First-principles data

monoclinic Cu₃WNbTa in Pm, No. 6 by DFT (PBEsol) → frequency of the lowest Γ-point optical mode (negative values denote imaginary frequencies) 62.02 1/cm, electron-phonon coupling constant λ 0.612, electron mean free path at room temperature 4.359 nm
tetragonal AlCuMo₂ in I4/mmm, No. 139 by BLYP → calculated bandgap 0.00 eV
orthorhombic BiNiSc₂ in Amm2, No. 38 by PET-OMat-S (machine-learned potential) → volume per atom 21.4 A^3/atom
rhombohedral Ca₄N₂ClI in R-3m, No. 166 by r2SCAN meta-GGA → conduction-band effective mass 0.58 m_0
tetragonal Ga₂Te₃ in I4₁md, No. 109, +0.75% equibiaxial strain in (001) by HISS → calculated lowest direct bandgap 2.123 eV
tetragonal TlLa₂MgN in P4/mmm, No. 123 by HISS → volume per atom 23.9 A^3/atom
hexagonal NiTiP in P-6m2, No. 187 by r2SCAN meta-GGA → ab-plane ρ × λ 12.10 10⁻¹⁶ Ω m², ρ0 × λ (∥ c) 8.805 10⁻¹⁶ Ω m²
orthorhombic AgPdO₂ in Pmmm, No. 47, +2% equibiaxial strain in (001) by r2SCAN meta-GGA → unit cell dimension a 3.058 angstrom, b-axis lattice constant 3.422 angstrom, c-axis lattice parameter 5.319 angstrom, crystallographic density Dx 7.348 g/cm³, mean NN distance 2.056 angstrom, minimum distance from Pd to its nearest neighbors 2.015 angstrom
orthorhombic AlInPSb in Pmc2₁, No. 26 by DFT-LDA → polycrystalline longitudinal sound velocity 4.774 km s⁻¹, aggregate shear-wave velocity VS 2.614 km s⁻¹, ΘD (elastic) 291.9 K
BaIn2Te3Se in C2 by DFT (PBEsol) → volume per atom 34.8 A^3/atom
cubic Zr₃Ru₄Ge in Im-3m, No. 229 by HSEsol → calculated bandgap 0.00 eV
rocksalt InP, uniaxial strain ε = -0.75% along [111] by DFT-LDA → frequency of the lowest Γ-point optical mode (negative values denote imaginary frequencies) 178.3 1/cm
trigonal In₂Al₂AsBi₃ in P3m1, No. 156, at the lattice parameters of In₂Al₂AsSb₃ by r2SCAN meta-GGA → mean NN distance 2.636 angstrom, average distance from the Bi site to its 4 nearest neighbors 2.744 angstrom
orthorhombic Pb₂Hg₂MgS₅ in Imm2, No. 44 by LDA+U → conduction-band effective mass 1.15 m_0
orthorhombic SbPO₄ in Cmcm, No. 63 by r2SCAN meta-GGA (remark: without LO-TO splitting) → highest-frequency Γ mode without LO–TO splitting 1061 1/cm [measured: SbPO4 (monoclinic layered, P21/m): highest zone-centre phonon 1053 cm⁻¹ (powder, 300 K, Raman scattering)]
monoclinic YSeO₃F in P2₁/m, No. 11, uniaxial strain ε = -0.75% along [100] by PET-MAD-S 1.6 (machine-learned potential) → volume per atom 16.7 A^3/atom
orthorhombic Ni₂LaSbAs in Cmcm, No. 63 by PET-OMat-S (machine-learned potential) (remark: without LO-TO splitting) → highest-frequency Γ mode without LO–TO splitting 249 1/cm
AgRb2GaF6 in P-3m1 by PET-MAD-S 1.6 (machine-learned potential) (remark: without LO-TO splitting) → highest-frequency Γ mode without LO–TO splitting 503 1/cm
monoclinic Sc₂O₃, uniaxial strain ε = -0.75% along [001] by HSE06 hybrid DFT → calculated bandgap 5.24 eV [measured: unstrained Sc2O3 (cubic, Ia-3): band gap 6.0 eV]
trigonal Sn₂SrGe₂ in P-3m1, No. 164 by PET-OMat-S (machine-learned potential) → K0 40 GPa
orthorhombic In in Cmcm, No. 63 by HSE06 hybrid DFT (remark: doubtful) → average Fermi velocity 15.00 10⁵ m/s
NaRb2TeF in P4/mmm by SevenNet-l3i5 (machine-learned potential) → E_form -1.60 eV atom⁻¹
rhombohedral NiRh₃Mg₄ in R-3m, No. 166 by HSEsol → calculated bandgap 0.00 eV
CdZn4S4Te in R3m by r2SCAN meta-GGA → harmonic mean of the directional hole effective masses 0.320 m_0
Zr2AgAl in I4/mmm, on the lattice of Zr2ZnAl by r2SCAN meta-GGA → intrinsic resistivity at 300 K 23.9 micro-ohm cm
orthorhombic Ca₂BaF₆ in Immm, No. 71 by PET-MAD-S 1.6 (machine-learned potential) → K0 75 GPa
InAl3PSb3 in R3m by rSCAN → calculated bandgap 0.87 eV
SiGeO4 in P1, at 4 GPa by MACE-MPA-0 (machine-learned potential) → frequency of the lowest Γ-point optical mode (negative values denote imaginary frequencies) 66.34 1/cm
tetragonal AlZn₂Ti₃ in P4/mmm, No. 123 by HSEsol → calculated bandgap 0.00 eV
trigonal WPtCaO₆ in P312, No. 149, at the lattice parameters of SrPtWO₆ by DFT-LDA → frequency of the lowest Γ-point optical mode (negative values denote imaginary frequencies) 108.6 1/cm
monoclinic Mg₃BeTe₃S in Cm, No. 8 by vdW-DF3-opt2 (remark: doubtful: it includes the strain energy of another functional's geometry) → E_form -0.91 eV atom⁻¹
Hf2SeS in Imma by PET-OMat-S (machine-learned potential) → E_form -1.14 eV atom⁻¹